With r²SCAN+rVV10, we obtain for tetragonal OsO2Br2 (space group I4/mmm) an atomic volume of 20.6 A^3/atom.

Calculations on tetragonal Rh4Ta3LiSb4 (space group I-42m) with r2SCAN yield an atomic volume of 19.4 A^3/atom.

In the lab, Bi3O10As2 (P-1) shows a volume of 14.34 Å³/atom (diffraction). With r2SCAN, we obtain for triclinic Bi3O10As2 (space group P-1) an atomic volume of 14.3 A^3/atom.

Calculations on triclinic UCe2CsS8 (space group P-1) with r²SCAN+rVV10 yield an atomic volume of 28.5 A^3/atom.